Simulation summary

TlInO2 [R-3m] / r²SCAN+rVV10 / density 9.57 g/cm³ / energy above competing phases 57 meV/atom / cohesive energy 4.07 eV/atom
ordered Ga0.2Al0.8As [P3m1], temperature: 300, grain: 1000 / r²SCAN+rVV10 / lattice thermal conductivity in its best direction at 300 K by the Boltzmann equation in r2SCAN 53.78 W/(m K) / mean lattice thermal conductivity with one isotope of each element at 300 K by the Boltzmann equation in r2SCAN 45.96 W/(m K) / share of the heat-carrying phonons' scattering that is by four-phonon collisions at 300 K by the Boltzmann equation in r2SCAN 12.5 % / free path beyond which half of the heat is carried at 300 K by the Boltzmann equation in r2SCAN 193.6 nm / lattice thermal conductivity along a at 300 K by the Boltzmann equation in r2SCAN 53.78 W/(m K) / lattice thermal conductivity along b at 300 K by the Boltzmann equation in r2SCAN 53.78 W/(m K)
Ti6PtPb [P-4m2] / DFT (r2SCAN) / energy of formation -0.42 eV/atom
MgCr2O4 [Fd-3m] / r²SCAN+U / largest atomic moment 2.44 μB / magnetisation 0.00 T / lead of parallel spins over the best other order -26 meV per magnetic atom; vs expt.: ordered moment 2.2 μB (spinel, for Cr)
MnPt3O4 [Pm-3n] / r²SCAN+U / density 12.21 g/cm³ / energy above competing phases 193 meV/atom / states at Fermi level 0.13 per eV per atom
Mg2GaNbO6 [R3] / DFT (r2SCAN) / net moment 0.00 μB/atom
Mg2AlVO6 [R3], temperature: 300, grain: 20 / Boltzmann equation in the hybrid HSE06 / mean lattice thermal conductivity at 300 K by the Boltzmann equation in HSE06 8.12 W/(m K) / lattice thermal conductivity in its worst direction at 300 K by the Boltzmann equation in HSE06 7.76 W/(m K) / ratio of the best direction's lattice thermal conductivity to the worst's at 300 K by the Boltzmann equation in HSE06 1.07 / mean width of the phonons, as a share of their frequency, at 300 K by the Boltzmann equation in HSE06 2.17 % / share of the lattice thermal conductivity that is tunnelling between modes at 300 K by the Boltzmann equation in HSE06 7.24 % / mean lattice thermal conductivity in HSE06 at 300 K in grains of 20 nm 3.7 W/(m K)
SiPN3 [Cc] / hybrid DFT (HSE06) / calculated band gap 5.76 eV